Simulation summary

With DFT-r2SCAN, we obtain for V2Ni12Si7 (space group P-3) a computed electronic band gap of 0.00 eV.

With DFT-HSE06, we obtain for B1 tantalum carbide (+1.6% axial strain in the [110] direction) a computed electronic band gap of 0.00 eV.

Calculations on hexagonal Ti3Co3GeSi2 (space group P-6) (under uniaxial strain of +3% in the [0001] direction, other dimensions fixed) with WC yield a density of states within about 0.2 eV of the Fermi energy of 0.715 states/eV per atom.

Calculations on TaGe (space group P63/mmc) with MVS yield a density of states within about 0.2 eV of the Fermi energy of 0.437 states/eV per atom and a ⟨v_F⟩ of 6.323 10⁵ m/s.

With MACE-MPA-0 (machine-learned potential), we obtain for rhombohedral Ga3Al5P7As (space group R3m) a bulk modulus B of 89 GPa.

Calculations on Sr2LaFe3O9 (space group P-3m1) with DFT-r2SCAN yield a net magnetization of 0.80 Bohr magnetons per atom.

With DFT-HSE06, we obtain for monoclinic Hf2ZrTiO8 (space group Pm) a computed direct gap E_g,dir of 5.274 eV.

Calculations on Sr6CSeCl6 (space group P4/mmm) with DFT-r2SCAN yield a G_H of 21.87 GPa, an isotropic Young's modulus in the Voigt–Reuss–Hill (VRH) scheme of 54.56 GPa, a C11 of 88.19 GPa, a C12 of 10.62 GPa, a C13 of 11.73 GPa and a C33 of 79.87 GPa.

Calculations on trigonal Hg6S4SeTe (space group P3m1) with Stillinger-Weber (force field) yield a wavenumber of the lowest-lying optical phonon at the Brillouin zone centre (negative if imaginary) of 22.94 1/cm.

With HISS, we obtain for Cr3Si-type triniobium aluminide (-0.5% axial strain in the [001] direction) a density of states within about 0.2 eV of the Fermi energy of 0.848 states/eV per atom, an energy difference ΔE with respect to the unstrained lattice of -1.642 meV atom⁻¹ and an applied uniaxial stress (σ > 0 for tension) of 2.887 GPa.

With PET-OMAD-S (machine-learned potential), we obtain for KAuCl4 (space group P21/c) (+2.4% uniaxial strain along [010]) a cell volume per atom of 28.3 Å³/atom. Experimentally, unstrained KAuCl4 (P21/c) has a volume of 27.61 Å³/atom (diffraction).

With DFT-PBEsol, we obtain for rhombohedral W7Rh6 (space group R-3m) (in the unit cell of Hf7Rh6) a computed electronic band gap of 0.00 eV.

Calculations on trigonal Mn2Ga2Si (space group P-3m1) (-3% biaxial strain parallel to (0001)) with WC yield a net magnetization of 0.68 Bohr magnetons per atom.

With DFT (LDA), we obtain for C2Cl4N3P (space group Cmcm) (at 0.5 GPa) a cell volume per atom of 16.4 Å³/atom.

With DFT-r2SCAN, we obtain for cubic Li3SeH (space group Pm-3m) (+0.5% biaxial strain parallel to (111)) an energy difference ΔE with respect to the unstrained lattice of 0.073 meV atom⁻¹ and a ⟨σ_∥⟩ (tension positive) of 0.457 GPa.

With DFT-PBEsol, we obtain for orthorhombic W3Mo4 (space group Fmm2) (-0.8% axial strain in the [001] direction) a density of states within about 0.2 eV of the Fermi energy of 0.574 states/eV per atom, an energy difference ΔE with respect to the unstrained lattice of 1.109 meV atom⁻¹ and an applied uniaxial stress (σ > 0 for tension) of -2.738 GPa.

With DFT-HSE06, we obtain for monoclinic BaNa2GeSSe3 (space group Cm) (+1% biaxial strain parallel to (001)) a computed direct gap E_g,dir of 2.789 eV, a m_h* (harmonic average over directions) of 1.004 mₑ, an energy difference ΔE with respect to the unstrained lattice of 0.935 meV atom⁻¹ and a ⟨σ_∥⟩ (tension positive) of 0.502 GPa.

Calculations on cubic La6GdSe8 (space group Fm-3m) (-3.6% biaxial strain parallel to (001), zero out-of-plane strain) with DFT-PBEsol yield a mean NN distance of 2.889 Å, a d_min(La–first shell) of 2.888 Å and a maximum distance from La to its first-shell neighbors of 2.996 Å.

With MS1, we obtain for Ti4NiAl5 (space group P4/mmm) a computed electronic band gap of 0.00 eV.

With MACE-MPA-0 (machine-learned potential), we obtain for rhombohedral Ru2RhAl4 (space group R-3m) a cell volume per atom of 14.9 Å³/atom.

Calculations on trigonal MgZn3Se4 (space group P3m1) with DFT-PBEsol yield a heat of formation of -0.79 eV per atom.

With BEEF-vdW, we obtain for rhombohedral MgHg4S2Se3 (space group R3m) (-2.25% biaxial strain parallel to (0001)) a cell volume per atom of 28.4 Å³/atom.

With PET-OMat-S (machine-learned potential), we obtain for orthorhombic CrTi2HfN4 (space group Cmmm) a bulk modulus B of 264 GPa.

With SevenNet-0+D3(BJ) (machine-learned potential), we obtain for tetragonal CH4N2Se (space group P4/nmm) (remark: doubtful: it relaxed to a cell whose proportions differ from the given one's by over 8%) a G_H of 9.87 GPa, an isotropic Young's modulus in the Voigt–Reuss–Hill (VRH) scheme of 25.91 GPa, a C11 of 34.60 GPa, a C12 of 7.99 GPa, a C13 of 20.81 GPa and a C33 of 53.35 GPa.

Calculations on tetragonal CsCaBi (space group P4/nmm) (external pressure of 3 GPa) with DFT-PBEsol yield a Debye temperature Θ_D from the average sound velocity of 114.3 K.

With DFT-r2SCAN, we obtain for orthorhombic Nb6Cr2Sn (space group Imm2) (+3% biaxial strain parallel to (001)) a cell volume per atom of 17.4 Å³/atom.

With AM05, we obtain for Mn4FePtNi4 (space group P4/m) a computed electronic band gap of 0.00 eV.

With DFT-PBEsol, we obtain for monoclinic Co5Cu2 (space group C2/m) a density of states within about 0.2 eV of the Fermi energy of 1.082 states/eV per atom, a spin polarization near the Fermi level of -71.61 % and a largest atomic spin magnetic moment of 1.646 Bohr magnetons.

Calculations on monoclinic C2H6N4Se2 (space group P21/c) with r2SCAN+D3(BJ) yield a m_h* (harmonic average over directions) of 1.426 mₑ.

Calculations on MnIr3O8 (space group R-3m) with rev-vdW-DF2 yield a cell volume per atom of 11.7 Å³/atom.

With evGW@r2SCAN, we obtain for orthorhombic GaAlPAs (space group Pmm2) (-3% biaxial strain parallel to (001), zero out-of-plane strain) a computed electronic band gap of 1.79 eV.

With PBEsol+SOC, we obtain for NaIn2TiCl6 (space group R-3) a density of states within about 0.2 eV of the Fermi energy of 0.710 states/eV per atom, a largest atomic spin magnetic moment of 0.864 Bohr magnetons and a maximum absolute local orbital moment of 0.048 Bohr magnetons.